DFT results

r2SCAN+D3 run on CsSmCdSe3 (space group Cmcm) finished: lattice constant a = 4.308 Å, lattice constant b = 15.849 Å, lattice constant c = 11.235 Å [observed: a = 4.3, b = 15.779, c = 11.201 Å (153 K, diffraction, on the paper's own axes)]
r2SCAN0 run on Heusler Ni2TiSn finished: lattice constant a = 6.023 Å [observed: a = 6.09 Å (L2_1)]
MS2 run on CdP4 (space group P21/c) finished: lattice constant a = 5.274 Å, lattice constant b = 5.148 Å, lattice constant c = 7.612 Å, cell angle β = 98.98 degrees [observed: a = 5.27, b = 5.19, c = 7.66 Å (X-ray diffraction, on the paper's own axes)]
HSE06 run on AlB2-type YB2 (space group P6/mmm) finished: lattice constant a = 3.286 Å, lattice constant c = 3.851 Å [observed: a = 3.304, c = 3.846 Å (AlB2 type)]
PBE0 run on cubic perovskite TlMnCl3 finished: lattice constant a = 5.048 Å [observed: a = 5.025 Å (X-ray powder photographs)]
PBE0 run on PbO (space group P4/nmm) finished: lattice constant a = 3.978 Å, lattice constant c = 5.594 Å [observed: a = 3.947 Å (litharge (red, α, B10 type))]
r2SCAN-L run on HfAu (space group P4/nmm) finished: lattice constant a = 3.500 Å, lattice constant c = 6.386 Å [observed: a = 3.46 Å (TiCu type (B11))]
MS2 run on Ga4SnS7 (space group Pc) finished: lattice constant a = 7.304 Å, lattice constant b = 6.423 Å, lattice constant c = 12.510 Å, cell angle β = 106.08 degrees [observed: a = 7.269, b = 6.361, c = 12.408 Å (293 K, X-ray diffraction, on the paper's own axes)]
revTPSS run on beta-CoAl finished: lattice constant a = 2.821 Å [observed: a = 2.87 Å (β, cP2)]
r2SCANh run on sulvanite Cu3VS4 (space group P-43m) finished: lattice constant a = 5.392 Å [observed: a = 5.391 Å (sulvanite, X-ray diffraction)]
optB86b-vdW run on tetragonal KHF2 finished: lattice constant a = 5.647 Å, lattice constant c = 6.733 Å [observed: a = 5.668, c = 6.801 Å (X-ray diffraction)]
revTPSS run on RbTbSe2 (space group R-3m) finished: lattice constant a = 4.222 Å, lattice constant c = 23.934 Å [observed: a = 4.22, c = 23.631 Å (153 K, X-ray diffraction)]
MS2 run on SbSBr (space group Pnma) finished: lattice constant a = 8.388 Å, lattice constant b = 3.950 Å, lattice constant c = 10.214 Å [observed: a = 8.2, b = 3.95, c = 9.7 Å (diffraction, on the paper's own axes)]
PBE+D3 run on cubic SiP2O7 (space group Pa-3) finished: lattice constant a = 7.692 Å [observed: a = 7.475 Å (cubic)]
revPBE run on CsInCl3 (space group I4/m) finished: lattice constant a = 8.052 Å, lattice constant c = 11.518 Å
BLYP run on C14 Laves phase NbFe2 finished: lattice constant a = 4.848 Å, lattice constant c = 8.020 Å [observed: a = 4.838, c = 7.885 Å (C14 Laves, powder XRD)]
PBE+D3 run on CsTa3O6(SeO3)2 (space group P-3m1) finished: lattice constant a = 5.575 Å, lattice constant c = 10.646 Å [observed: a = 5.515, c = 10.571 Å (293 K, diffraction)]
vdW-DF3-opt2 run on ulexite (NaCaB5O6(OH)6·5H2O) finished: lattice constant a = 6.577 Å, lattice constant b = 8.674 Å, lattice constant c = 12.732 Å, cell angle α = 105.22 degrees, cell angle β = 90.57 degrees, cell angle γ = 108.17 degrees
PBE run on anglesite (PbSO4) finished: lattice constant a = 8.581 Å, lattice constant b = 5.530 Å, lattice constant c = 7.135 Å [observed: a = 8.48 Å (synchrotron powder XRD, on the paper's own axes)]
r2SCAN+rVV10 run on B1 CaTe finished: lattice constant a = 6.348 Å [observed: a = 6.345 Å (rocksalt)]
PBE run on K2CuNbS4 (space group Fddd) finished: lattice constant a = 5.575 Å, lattice constant b = 13.413 Å [observed: a = 5.585, b = 13.132, c = 23.126 Å (diffraction, on the paper's own axes)]
optB88-vdW run on α-CsPbCl3 finished: lattice constant a = 5.662 Å [observed: a = 5.605 Å (cubic)]
BLYP run on Ba4Ag3Ge20 (space group Pm-3n) finished: lattice constant a = 11.279 Å [observed: a = 10.847 Å (clathrate type I, 298 K)]
rev-vdW-DF2 run on Cr3Si-type Mo3Al finished: lattice constant a = 4.947 Å [observed: a = 4.95 Å (A15)]